O<sub>4</sub>SrU (R-3m) was studied in HSE06, where its calculated energy gap equals 3.58 eV. YBi3(AsO4)4 (P-4m2) was studied in r2SCAN, where its ion-clamped dielectric constant (r²SCAN) equals 4.14. Cs6LaSc(AsO4)4 (P-3m1) was studied in r2SCAN, where its ρ equals 4.77 g/cc, its decomposition energy ΔE<sub>d</sub> (compound minus competing phases) equals 10 meV per atom and its cohesive energy per atom equals 4.63 eV/atom. Within VASP (PBEsol with hybrid band edges), 10^19.4 cm⁻³ Ga-doped silicon grown at a temperature of 1200 °C (remark: in holes, at the solubility limit) is found to have a log10 of the doping limit in cm⁻³ of 20.04. O<sub>5</sub>PSb (C2/c) was studied in r2SCAN, where its calculated energy gap equals 3.70 eV. As measured, La2O6S (C2/c) has a band gap of 5.3 eV (monoclinic). La<sub>2</sub>O<sub>6</sub>S (C2/c) was studied in HSE06, where its calculated smallest valence-to-conduction band separation at the same k-point equals 6.98 eV. B<sub>4</sub>Ir<sub>4</sub>Sm (P4<sub>2</sub>/n) was studied in r2SCAN, where its ρ equals 13.83 g/cc, its decomposition energy ΔE<sub>d</sub> (compound minus competing phases) equals -26 meV per atom and its DOS at the Fermi level equals 0.25 per eV per atom. BaAlO(BO3) (C2/c) was studied in G₀W₀@r2SCAN, where its calculated G₀W₀ quasiparticle band gap equals 7.67 eV. AcN<sub>2</sub>Zr (P4/nmm) was studied in r2SCAN, where its formation energy equals -1.54 eV/atom. In experiments on C2FKO6Pb2 (P63/mmc), the volume is 14.12 Å³/atom (296 K, diffraction). C<sub>2</sub>FKO<sub>6</sub>Pb<sub>2</sub> (P6<sub>3</sub>/mmc) was studied in HSE06+D3, where its mean atomic volume equals 13.9 A^3/atom. Within RPBE, HfNi<sub>2</sub>P<sub>2</sub>Ti(120) surface (Pmn2<sub>1</sub>) is found to have an E<sub>a</sub>(NH<sub>3</sub>(g) dissociative adsorption, RPBE) of 0.00 eV, a dissociation barrier of adsorbed NH<sub>3</sub> (RPBE) of 0.99 eV, a transition-state energy E<sub>TS</sub> for dissociative adsorption of NH<sub>3</sub> with the RPBE functional of -0.08 eV, a DFT-RPBE adsorption energy E<sub>ad</sub> of molecularly adsorbed NH<sub>3</sub> of -1.07 eV and a RPBE energy of NH<sub>3</sub> fragments coadsorbed on neighboring sites of -1.38 eV. Within r2SCAN, ZrPdP (Pnma) is found to have a formation energy of -1.16 eV/atom. Within r2SCAN+rVV10, the (0001) surface of TlSc2InS4 (P-6m2) (another cut) (remark: may be polar) is found to have a γ<sub>surf</sub> of 0.76 J m-2. Cl<sub>6</sub>Cs<sub>2</sub>NaSb double perovskite was studied in HSE06, where its calculated smallest valence-to-conduction band separation at the same k-point equals 4.07 eV. Si: silicon with 2 B added and 3 Si removed, in charge state −2, structure 3c2d42 was studied in our DFT code (PBEsol), where its net change in energy since the start equals -0.28 eV. Al<sub>3</sub>GaO<sub>6</sub> (R3) was studied in r2SCAN+rVV10, where its mean atomic volume equals 8.7 A^3/atom. BeCuSe<sub>2</sub>Tl (Cccm) was studied in r2SCAN+rVV10, where its mean atomic volume equals 20.4 A^3/atom. Ca2Y3Pb3 (P63/mcm) was studied in PBE, where its ρ equals 6.56 g/cc, its cohesive energy per atom equals 3.70 eV/atom and its DOS at the Fermi level equals 0.42 per eV per atom. B<sub>5</sub>Ru<sub>4</sub> (P6<sub>3</sub>/mmc) was studied in r2SCAN, where its formation energy equals -0.36 eV/atom. Within r2SCAN, B<sub>2</sub>S<sub>4</sub>Zn (P2<sub>1</sub>) is found to have a formation energy of -0.54 eV/atom. In<sub>2</sub>O<sub>10</sub>Te<sub>2</sub>Zn (Pbcn) was studied in HSE06+D3, where its formation energy equals -1.34 eV/atom. the H<sub>2</sub>P–Si(O)(O)–CH<sub>2</sub>–Si–F dimer under −1% strain was studied in PBE, where its combined strain and steric hindrance energy equals 1.02 eV per dimer and its IP equals 4.61 eV. Within r2SCAN, against HSE06's band edges, Li vacancy in antifluorite Li2Te (Fm-3m) is found to have a defect donor level below the conduction band edge of 3.20 eV, an acceptor transition level relative to the valence band maximum of 0.60 eV and a depth of the deepest CTL from the closest band edge of 0.60 eV. Within r2SCAN+D4, CdGeI (P-3m1) is found to have a ρ of 5.45 g/cc and a decomposition energy ΔE<sub>d</sub> (compound minus competing phases) of 61 meV per atom. Within VASP (PBEsol with hybrid band edges), ZnTe, doped with 10^20.7 cm⁻³ Li, grown at 1000 °C with anion share 1 is found to have a log10 hole carrier concentration (cm-3) of 18.92, a log₁₀ of the concentration of compensating charges in cm⁻³ of 20, a log10 dopant solubility [cm^-3] of 21.08 and a supersaturation expressed as a chemical potential difference of -0.0588 eV. The (0001) surface of BaCu2Ga (R-3m) was studied in r2SCAN, where its electron work function equals 1.99 eV. In the lab, BaCrO4 (Pnma) shows a band gap of 2.63 eV (powder, UV-visible diffuse reflectance). BaCrO<sub>4</sub> (I-42m) was studied in HSE06, where its calculated energy gap equals 3.94 eV. Within r2SCAN+rVV10, Li3CdTaO5 (P-1) is found to have a formation energy of -2.37 eV/atom. Within DD-r2SCANH with spin-orbit coupling, LuRbSe<sub>2</sub> (R-3m) is found to have a DD-r²SCANH direct–fundamental gap difference E<sub>g</sub>,dir − E<sub>g</sub> of 0.85 eV. BLiO<sub>4</sub>Si (Pc) was studied in r2SCAN, where its decomposition energy ΔE<sub>d</sub> (compound minus competing phases) equals -4 meV per atom. Within r2SCAN, F<sub>2</sub>LiNa (R-3m) is found to have a modulus of rigidity (G) of 36 GPa and a Young's modulus E of 92 GPa. GeNbS<sub>2</sub>(0001) surface (P-6m2) was studied in r2SCAN (remark: perhaps lowered by a distortion), where its γ<sub>surf</sub> equals 0.35 J m-2.